Computed values

clinopyroxene MgGeO3 (C2/c), (001) surface, 7.7 Å film; DFT-PBE; calculated smallest direct gap: 1.790 eV [lab value: bulk MgGeO3 (Pbca): optical gap = 5.68 eV (polycrystal, 295 K, diffuse reflectance)]
orthorhombic BAlAsSb (No. 25), point defect V_B^{×}, 32-atom cell, from the pure elements; DFT-PBEsol; defect formation energy: -0.7 eV
(010) monoclinic Ga3In2As5 surface (No. 8), 4.1 Å film; DFT-r2SCAN; surface energy: 0.5 J/m²
tetragonal BiOI (No. 129), two-dimensional crystal, 1 layer; optB88-vdW; ionization potential: 6.5 eV
S (Pm-3m), (001) surface, 10.2 Å film; DFT-PBE (remark: doubtful: the cells may differ in a second way, such as a distortion that only some of them made, so their differences needn't come from the stated change); surface energy: -0.1 J/m²
orthorhombic NiCo3Si8 (No. 47); DFT-PBE; density of states within about 0.4 eV of the Fermi level: 0.253 states/eV per atom
tetragonal ZnCuBaAs2 (No. 119), point defect Cs_Ba, 1 in 5; DFT-r2SCAN; density of states within about 0.4 eV of the Fermi level: 0.447 states/eV per atom
rhombohedral AlInAsSb (No. 160), point defect Ge_Al, 1 in 7; r2SCAN+D3(BJ); density of states within about 0.4 eV of the Fermi level: 0.131 states/eV per atom